Calculated properties

Formula  Space group  Functional  V/N [A^3/atom]  measured
ordered Mg0.25Zn0.75Cl2  P1  r²SCAN  26  -
GaInAsP  Pmc21  PBE+D3  25  -
lanthanum tantalate  I-4m2  MACE-MPA-0 (machine-learned potential)  16  LaTaO4 (Cmc21): volume = 13.70 Å³/atom (diffraction)
Sn5Ba  P6/mmm  PET-OMAD-S (machine-learned potential)  29  -
vanadium  Im-3m  vdW-DF-C09  13  volume = 13.72 Å³/atom (diffraction)
Zn2Cd3MgO6  Cm  PBEsol  11  -
ordered Mg0.5Zn0.5O  P4/mmm  MACE-MPA-0+D3(BJ) (machine-learned potential)  10  -
Mg4La2KRbO8  I4/mmm  MACE-MPA-0 (machine-learned potential)  16  -
GeSi2O6  C2  PBEsol  13  -
thortveitite-type scandium disilicate  -  MACE-MPA-0 (machine-learned potential)  12  volume = 11.47 Å³/atom (diffraction)
InSe  Pnnm  PBEsol  26  -
bismuth vanadate  P4/nbm  CHGNet 0.3.0 (machine-learned potential)  13  BiVO4 (Pbcn): volume = 13.44 Å³/atom (diffraction)
Si4GeC3  P-43m  LDA  12  -
Hg2Ca3  P4/mbm  PET-OMAD-S (machine-learned potential)  29  -
CuCoSi4  R-3m  MACE-MPA-0 (machine-learned potential)  14  -
Ge3Sn2SiN8  Pm  PET-MAD-S 1.6 (machine-learned potential)  13  -